Simulation summary

Hf3Se4Te2 in P-3m1 by rVV10 → incompressibility 32 GPa
La₄GaPS₂ in P2/m by PBEsol (remark: doubtful) → λ 0.222, mean free path of electrons at 300 K 6.979 nm
ordered HfSb₀.₇₅As₀.₂₅Bi in I4mm by r²SCAN → cell volume per atom 25.5 A^3/atom
ZnTiF₆ in Fm3̄m, -1.5% (001) biaxial strain by r²SCAN50 → computed electronic band gap 10.88 eV
LaY₃Pd₄O₁₀ in Pm, biaxially strained by +2.4% in the (001) plane, cell otherwise fixed by r²SCAN → avg. NN distance rNN 2.115 Å, shortest Pd–X distance (X in the first shell) 2.026 Å, distance from palladium to the furthest atom in its first coordination sphere 2.099 Å
CsKNaLuF₆ in I4̄ by HISS+SOC → highest Γ-point phonon frequency of the simulation cell 490.0 cm-1
Zn₃SSe₂ in P31m by r²SCAN → E_form -0.89 eV per atom
Nb₂RuCu in Cmmm by SevenNet-0 (machine-learned potential) → Voigt–Reuss–Hill shear modulus 28.89 GPa, Young's modulus E in the Hill approximation 81.73 GPa, νH 0.414, aggregate compressional wave velocity VP 4.640 km s⁻¹, polycrystalline transverse sound velocity 1.774 km s⁻¹, Debye temperature from elastic constants 238.5 K
AlB4N5 in I-4, at 4 GPa by DD-RSH-CAM → computed Eg^dir 6.945 eV
SiC in Imm2, +1.5% (001) biaxial strain by r²SCAN (remark: without LO-TO splitting) → highest Γ-point phonon frequency 845 cm-1; vs expt.: unstrained SiC (3-layer polytype, F-43m): highest zone-centre phonon 795 cm⁻¹ (Raman)
Tl2In2BrCl5 in P1 by PBEsol (remark: doubtful) → me* 0.44 m₀
LaCuAuAg in R3m by r²SCAN+SOC → electronic DOS in a window of about ±0.2 eV centered on the Fermi energy 0.566 states/eV per atom, mean magnitude of the group velocity on the Fermi surface 4.866 10⁵ m/s
MgPb₂SnS₄ in C2/m by r²SCAN → E_form -0.83 eV per atom
Y2SiTe in I41/amd, on the lattice of Y2SiSe by LAK → computed electronic band gap 0.00 eV
ordered Ag₂SnSe₁.₅S₀.₅Te in P1 by GW (G₀W₀@r²SCAN) → computed electronic band gap 0.62 eV
BeMg₂O₃ in Imm2 by PBEsol (remark: without LO-TO splitting) → highest Γ-point phonon frequency 721 cm-1